DFT results

formula	symmetry	case	theory	remark	result	expt.
ferruccite (NaBF4)	Cmcm	-	DFT (PBEsol)	-	atomic volume 12.0 Å3/atom	volume 12.11 Å³/atom (diffraction)
In2AlAs2Bi	P3m1	P = 3 GPa	DFT (r2SCAN)	-	lattice parameter a 4.273 angstrom; lattice parameter c 10.65 angstrom; density 6.066 g cm⁻³; average nearest-neighbor distance ⟨dNN⟩ 2.594 angstrom; Bi-site bond length averaged over the 4 nearest neighbours 2.748 angstrom	-
NiCuAl2	P4/mmm	-0.5% biaxial strain in the (100) plane	MACE-MPA-0 (machine-learned potential)	without LO-TO splitting	highest phonon wavenumber at q = 0 (without LO–TO splitting) 332 cm⁻¹	-
TiPdSi4	R-3m	-	DFT (PBE)	-	atomic volume 16.2 Å3/atom	-
Ga2SeS	-	sheet	DFT (LDA)	-	theoretical VBM–CBM gap 2.33 eV	-
ordered Cd0.5Zn0.5S	P3m1	-3.6% [0001] uniaxial strain, lateral dimensions fixed	DFT (LDA)	-	total energy per atom referenced to zero strain 11.56 meV atom⁻¹; σ_uniaxial (tensile > 0) -4.838 GPa	-
TiWCo2	P4/mmm	-	MACE-MPA-0 (machine-learned potential)	-	B0 221 GPa	-
Pb3Ta3C4Ge2	P3m1	-	DFT (r2SCAN)	doubtful: it includes the strain energy of another functional's geometry	formation energy 0.64 eV/atom	-
CdZnV2O7	C2	-	PET-OMat-S (machine-learned potential)	without LO-TO splitting	highest phonon wavenumber at q = 0 (without LO–TO splitting) 875 cm⁻¹	-
CoGe	P6_3/mmc	-	PET-OMat-S (machine-learned potential)	-	atomic volume 13.8 Å3/atom	-
HfS2	-	two-dimensional (2D) nanosheet, uniaxial ε = +1% along the shortest lattice translation	DFT (PBE)	-	E_vac − E_VBM 6.42 eV	-
HfZr2Se6	Immm	-	DFT (PBE)	-	atomic volume 23.6 Å3/atom	-
Ge2SbAlTe5	P3m1	-2% biaxial strain parallel to (0001)	r²SCAN0	doubtful: the step to a band edge, which was taken from another method's bands, may not hold here	theoretical VBM–CBM gap 0.69 eV	-
ZnAu2SiS4	-	two-dimensional (2D) nanosheet	DFT (PBEsol)	-	E_vac − E_VBM 5.15 eV	-
C	-	two-dimensional (2D) nanosheet, uniaxial strain εyy = +1%, y in-plane and ⊥ shortest lattice vector	non-SCC DFTB+LJ (tight binding)	-	theoretical VBM–CBM gap 0.00 eV	-
BaSrTi2O6	I4mm	-	DFT (PBEsol)	-	lowest Γ-point phonon frequency excluding acoustic modes (imaginary reported as negative) -67.83 cm⁻¹; mean high-frequency relative permittivity 6.293; long-wavelength index of refraction (isotropic average) 2.509	Ba0.5Sr0.5TiO3 (alloy, Pm-3m): electronic permittivity 5.43 (298 K, square of refractive index, film deposited at 25% OMR, refractive index squared), refractive index 2.45 (film, at 470 nm, 298 K)
ordered AlP0.75As0.25	Pm	-	PET-MAD-S 1.6+D3(BJ) (machine-learned potential)	-	lowest Γ-point phonon frequency excluding acoustic modes (imaginary reported as negative) 89.85 cm⁻¹	-
alpha-MgH2	P4_2/mnm	-	GW (G0W0 from PBE)	-	theoretical min. direct gap 6.726 eV	-
Ba2ZrTiO6	P4/mmm	-0.5% biaxial strain in the (100) plane	rigid-ion Morse (force field)	-	total energy per atom referenced to zero strain 0.762 meV atom⁻¹; average in-plane normal stress (+ tensile, − compressive) -1.784 GPa	-
Ti5SiN8	F-43m	-1% biaxial strain parallel to (001)	mBJ	-	hole effective mass (harmonic mean over directions) 0.818 mₑ	-
ZrW2TiSi4	Pmm2	P = 16 GPa	DFT (r2SCAN)	-	largest Si–ligand distance in the first coordination shell 3.100 angstrom; dilatation ΔV/V -8.061 %	-
LiScF4	R-3m	-	DFT (PBE)	without LO-TO splitting	highest phonon wavenumber at q = 0 (without LO–TO splitting) 478 cm⁻¹	-
4H-SiC	P6_3mc	under +3.6% shear between [11-20] and [1-100]	DFT (LDA)	-	total energy per atom referenced to zero strain 8.121 meV atom⁻¹; τ_shear 7.086 GPa	-
B4PAsSb2	Cm	-	DFT (PBEsol)	-	B-site bond length averaged over the 4 nearest neighbours 2.144 angstrom	-
CrNbO4	Cmmm	+2.25% uniaxial strain parallel to [010]	hybrid DFT (HSE06)	-	net magnetic moment μ 0.50 μB/atom	-
Cu2CdSn	P-6m2	+2.4% biaxial strain in the (11-20) plane, other dimensions held	DFT (PBE)	-	D(E) averaged from about 0.2 eV below to about 0.2 eV above EF 0.480 states/eV per atom; avg. Fermi velocity vF 9.324 10⁵ m/s; average in-plane normal stress (+ tensile, − compressive) 3.322 GPa	-
GaB2N2P	P3m1	-	HSE06@PBE	-	theoretical min. direct gap 2.263 eV	-
GeSi2C2Sn	Cm	-1.5% biaxial strain parallel to (100)	DFT (PBE)	-	lattice parameter a 11.54 angstrom; unit cell dimension b 3.433 angstrom; lattice parameter c 5.025 angstrom; density 4.957 g cm⁻³; average nearest-neighbor distance ⟨dNN⟩ 2.025 angstrom; d_min(Si–first shell) 1.894 angstrom	-
CuSbF4	Cmmm	P = 6 GPa	DFT (LDA)	doubtful	D(E) averaged from about 0.2 eV below to about 0.2 eV above EF 0.509 states/eV per atom	-
ordered InP0.5Sb0.5	R-3m	at the lattice parameters of In2AsSb	r²SCAN+rVV10	-	D(E) averaged from about 0.2 eV below to about 0.2 eV above EF 0.513 states/eV per atom; avg. Fermi velocity vF 7.291 10⁵ m/s	-
chalcopyrite CdSnSb2	-	-	DFT (r2SCAN)	-	atomic volume 35.0 Å3/atom	-
Fe3Ni3O8	Imm2	-	DFT (PBEsol)	doubtful	largest O–ligand distance in the first coordination shell 1.989 angstrom	-